[r²SCAN] BiNbO4 [I41/a]: average electron effective mass = 1.01 m_e
[MS1] CrIrZr2 [Cmmm, #65]: magnetic moment = 0.26 μB/atom
[LAK] As2SSe2 [R-3m, #166], (0001)-plane biaxial strain: -1.5%: calculated E_g (direct) = 0.878 eV
[PBEsol] CsIn2NbTe4 [I-42m]: average electron effective mass = 0.71 m_e
[PET-MAD-S 1.6 (machine-learned potential)] Ag2MgSe4Si [I-42m, #121]: formation energy = -0.60 eV/atom
[r²SCAN] Co2MnSn3 [Cmmm, #65], (100)-plane biaxial strain: -1%: longest center-to-vertex distance in the Sn coordination polyhedron = 3.189 Å, strain along the (100) plane normal = 0.754 %
[PBEsol] HfMgPt2 [Fm-3m, #225]: calculated band gap = 0.00 eV
[r²SCAN] Ag2Au2O4PbSn [C2, #5]: volume per atom = 17.4 Å³/atom
[HSE06] SrLiBi [P-6m2]: volume per atom = 30.3 Å³/atom
[GLLB-SC] CsPbCl3 [R-3c], on the lattice of CsPbBr3: calculated band gap = 4.49 eV
[r²SCAN] Al2Ba2Ga2S5Se3 [P1, #1]: calculated band gap = 2.83 eV
[Stillinger-Weber (force field)] 4H-SZn, under uniaxial strain of -2.4% in the [11-20] direction: elastic strain energy = 2.888 meV atom⁻¹, uniaxial normal stress (compression negative) = -2.270 GPa
[HSE06] NbTa2 [I4/mmm, #139]: calculated band gap = 0.00 eV
[r²SCAN] BaIInO6 [P312, #149] (remark: without LO-TO splitting): top zone-centre optical mode = 694 1/cm
[r²SCAN] Hf4WCr [P4/mmm]: lowest zone-center optical phonon frequency (negative if imaginary) = 48.83 1/cm
[evGW@r2SCAN] SrMg3SnN4 [Cm], +2.25% biaxial strain in the (001) plane, other dimensions held: calculated band gap = 2.35 eV
[sX-LDA] ordered ZnS0.25Te0.75 [Cm, #8]: calculated band gap = 1.50 eV
[r²SCAN] CaZr2TeO8 [Cmmm], +3% biaxial strain in the (001) plane: calculated band gap = 2.48 eV
[SOGGA] As2CaMgRb2 [P-4m2, #115], cell parameters taken from Rb2CaMgSb2 (remark: without LO-TO splitting): top zone-centre optical mode = 218 1/cm
[LDA] PdSi [P4/nmm, #129]: volume per atom = 13.8 Å³/atom [lab value: PdSi (Pnma): volume = 14.65 Å³/atom (diffraction)]
[HSE06] ordered Sn0.25Si0.75 [R-3m, #166]: calculated E_g (direct) = 0.922 eV
[PET-OMat-S (machine-learned potential)] CaMgSb [I4/mmm, #139]: modulus of rigidity (Hill average) = 28.59 GPa, Young's modulus (Voigt–Reuss–Hill average) = 69.90 GPa, elastic stiffness constant C11 = 77.47 GPa, elastic stiffness constant C12 = 35.59 GPa, elastic stiffness constant C13 = 16.06 GPa, elastic stiffness constant C33 = 87.97 GPa
[HSE06] FeIrTaZn [F-43m, #216] (remark: doubtful: it includes the strain energy of another functional's geometry): formation energy = -0.26 eV/atom
[PET-MAD-S 1.6 (machine-learned potential)] Li7P [Fm-3m]: formation energy = -0.13 eV/atom